YTaO4 (P-4m2)
functional: HSE06@PBE
calculated smallest direct gap: 4.770 eV
experiment: YTaO4 (C2/c): optical gap 5.0 eV (single crystal, absorption edge from Tauc plots of polarized transmittance)